* FeB (space group Cmcm, #63), shear strain of +4.5% between the [100] and [001] directions: DFT (r2SCAN) DOS within ~0.2 eV of E$_F$ 0.473 states/eV per atom, mean carrier speed at the Fermi energy 3.847 10⁵ m/s, spin polarization ratio near the Fermi energy -48.16 %, maximum local spin moment 2.037 Bohr magnetons, E$_{strain}$ 10.75 meV per atom, shear stress component 9.416 GPa [measured: unstrained FeB (Pnma): ordered moment 1.1 μB (for Fe, 4 K, magnetisation)]